{"compound": "Ga2AlN3", "space_group": "P3m1, #156", "measured": "Ga2AlN3 (alloy, P63mc): band gap = 4.09 eV (film, photoluminescence peak)", "method": "HSE06@PBE", "theoretical widest gap near the Fermi level [eV]": 3.431, "theoretical gap between filled and empty levels [eV]": 3.431}
{"compound": "B-Nb2O5", "space_group": "C2/c", "system": "neutral O vacancy (next to 3 Nb), 28-atom cell", "measured": "Nb2O5 (phase not stated): band gap = 3.4 eV (n-type)", "method": "GGA-PBE", "theoretical widest gap near the Fermi level [eV]": 2.175, "theoretical gap between filled and empty levels [eV]": 0.198}
{"compound": "21R-SiC", "system": "Al_Si center (site 5 of 7), doped with 14.3% aluminum", "measured": "undoped SiC (21R, R3m): band gap = 2.86 eV (exciton energy gap, at 4.2 or 6 K)", "method": "GGA-PBEsol", "theoretical widest gap near the Fermi level [eV]": 0.867, "theoretical gap between filled and empty levels [eV]": 0.000}
{"compound": "AlGa2As3", "space_group": "Cm, #8", "method": "r²SCAN", "theoretical widest gap near the Fermi level [eV]": 1.458, "theoretical gap between filled and empty levels [eV]": 1.458}
{"compound": "Pb2ZrTiO6", "space_group": "Pmm2", "system": "neutral O vacancy (next to 2 Zr), 30-atom cell", "method": "HSEsol", "theoretical widest gap near the Fermi level [eV]": 1.695, "theoretical gap between filled and empty levels [eV]": 1.393}
{"compound": "beta-Si3N4", "space_group": "P63/m, #176", "system": "V_Si⁰ center, simulation box of 28 atoms", "measured": "undoped Si3N4 (amorphous): band gap = 5.0 eV (approximate value)", "method": "PBE+D3(BJ)", "theoretical widest gap near the Fermi level [eV]": 3.352, "theoretical gap between filled and empty levels [eV]": 0.000}
{"compound": "Zn4SSeTe2", "space_group": "P-42m, #111", "system": "V_Se⁰ center, simulation box of 32 atoms", "method": "HSE06@PBE", "theoretical widest gap near the Fermi level [eV]": 2.225, "theoretical gap between filled and empty levels [eV]": 2.225}
{"compound": "GeSi2N4", "space_group": "Pm, #6", "method": "HSE06@PBE", "theoretical widest gap near the Fermi level [eV]": 5.010, "theoretical gap between filled and empty levels [eV]": 5.010}
{"compound": "InAl4P3As2", "space_group": "Cm, #8", "method": "HSE", "theoretical widest gap near the Fermi level [eV]": 1.886, "theoretical gap between filled and empty levels [eV]": 1.886}
{"compound": "Se", "space_group": "P3121", "measured": "band gap = 1.8 eV (298 K)", "method": "PBEsol+D3(BJ)", "theoretical widest gap near the Fermi level [eV]": 0.409, "theoretical gap between filled and empty levels [eV]": 0.409}
{"compound": "Li2Cu2SeTe", "space_group": "P4mm, #99", "system": "V_Te⁰ center, simulation box of 24 atoms", "method": "HSE", "theoretical widest gap near the Fermi level [eV]": 1.405, "theoretical gap between filled and empty levels [eV]": 1.405}
{"compound": "Li4H3ZnN3", "space_group": "Imm2", "system": "C substituting for N (site 1 of 2), 8.33% C", "method": "GGA-PBE", "theoretical widest gap near the Fermi level [eV]": 1.609, "theoretical gap between filled and empty levels [eV]": 0.029}
{"compound": "Hf2GeSiO8", "space_group": "I-4", "method": "HSE06@PBE", "theoretical widest gap near the Fermi level [eV]": 6.423, "theoretical gap between filled and empty levels [eV]": 6.423}
{"compound": "MgCr2O4", "space_group": "I41/amd, #141", "measured": "MgCr2O4 (Fd-3m): optical gap = 1.95 eV (nanostructure, diffuse reflectance)", "method": "r²SCAN", "theoretical widest gap near the Fermi level [eV]": 2.519, "theoretical gap between filled and empty levels [eV]": 2.519}
{"compound": "Al6P5N", "space_group": "P31m", "method": "GGA-PBE", "theoretical widest gap near the Fermi level [eV]": 1.558, "theoretical gap between filled and empty levels [eV]": 1.558}
{"compound": "Sn2Si3Ge5", "space_group": "Cm", "system": "neutral Sn-on-Ge antisite (site 3 of 3), 30-atom cell", "method": "mBJ", "theoretical widest gap near the Fermi level [eV]": 0.750, "theoretical gap between filled and empty levels [eV]": 0.750}
{"compound": "Sb2SeTe2", "system": "freestanding sheet", "method": "GGA-PBEsol", "theoretical widest gap near the Fermi level [eV]": 0.801, "theoretical gap between filled and empty levels [eV]": 0.801}
{"compound": "Ga2SeS", "system": "neutral S-on-Se antisite in a sheet, 48-atom cell", "method": "HSE", "theoretical widest gap near the Fermi level [eV]": 2.571, "theoretical gap between filled and empty levels [eV]": 2.571}
{"compound": "anatase-type SnO2", "measured": "SnO2 (phase not stated): band gap = 3.6 eV (bulk, approximate)", "method": "GGA-PBEsol", "theoretical widest gap near the Fermi level [eV]": 1.231, "theoretical gap between filled and empty levels [eV]": 1.231}
{"compound": "CsRbO2", "space_group": "Imm2", "system": "neutral O interstitial, 32-atom cell", "method": "HSE06@PBE", "theoretical widest gap near the Fermi level [eV]": 3.588, "theoretical gap between filled and empty levels [eV]": 3.588}
{"compound": "Mg2CdZnTe4", "space_group": "P3m1", "system": "neutral Te vacancy (next to 4 Mg), 32-atom cell", "method": "HSE06@PBE", "theoretical widest gap near the Fermi level [eV]": 1.598, "theoretical gap between filled and empty levels [eV]": 1.598}
{"compound": "rhombohedral graphite (C)", "space_group": "R-3m, #166", "system": "V_C⁰ center, simulation box of 32 atoms", "measured": "undoped C (diamond, Fd-3m): band gap = 5.3 eV (298 K)", "method": "DFT-LDA", "theoretical widest gap near the Fermi level [eV]": 0.398, "theoretical gap between filled and empty levels [eV]": 0.000}
{"compound": "MgZn5O6", "space_group": "R3", "system": "neutral Zn vacancy (site 2 of 3), 24-atom cell", "method": "r²SCAN", "theoretical widest gap near the Fermi level [eV]": 1.823, "theoretical gap between filled and empty levels [eV]": 0.000}
{"compound": "LiAlSn2O6", "space_group": "R3, #146", "method": "GGA-PBEsol", "theoretical widest gap near the Fermi level [eV]": 2.494, "theoretical gap between filled and empty levels [eV]": 2.494}